compound & symmetry & expt. & theory & remark & result \\
\hline
bismuth tellurochloride (BiTeCl) & P63mc & - & r2SCAN+rVV10 & - & cell volume per atom 33.0 A^3/atom \\
Ba3GeS5 & Pnma & volume = 27.49 Å³/atom (296 K, diffraction) & LAK & - & cell volume per atom 28.9 A^3/atom \\
K2CuNbS4 & Fddd & a = 5.585, b = 13.132, c = 23.126 Å (diffraction, on the paper's own axes) & optB88-vdW & - & lattice constant a 5.565 Å; b-axis length 12.995 Å; length of lattice vector c 22.889 Å \\
Ni3(BO3)2 & Pnnm & - & PBE & - & static εr 10.3 \\
rock-salt ytterbium monoselenide & - & - & BEEF-vdW & - & elastic constant C33 111 GPa; elastic constant C44 27.3 GPa; elastic constant C66 27.3 GPa \\
NiSO4 & Cmcm & volume = 10.68 Å³/atom (diffraction) & r2SCAN+U & - & cell volume per atom 10.7 A^3/atom \\
platinum diselenide (PtSe2) & P-3m1 & PtSe2 (1T, P-3m1): band gap = 0.62 eV (film, bilayer, scanning tunneling spectroscopy) & r2SCANh & - & calculated energy band gap 1.07 eV \\
zinc-blende GaSb & F-43m & - & SCAN & - & cell volume per atom 28.6 A^3/atom \\
Zr2InC MAX phase & P63/mmc & bulk modulus = 127 GPa (211 MAX phase, hexagonal, powder, high-pressure XRD in DAC) & PET-OMAD, Reuss's bound at 300 K, on a structure that the potential relaxed and DFT didn't & - & bulk elastic modulus 108 GPa \\
pyrochlore La2Hf2O7 & Fd-3m & - & revPBE+D3 & the highest polar mode's & TO(Γ) frequency 488 1/cm \\
RbBa2P5O15 & Pc & - & BEEF-vdW & - & enthalpy of formation -2.48 eV/atom \\
alpha-ThSi2-type LaSi2 & I41/amd & - & rev-vdW-DF2 & - & cell volume per atom 21.6 A^3/atom \\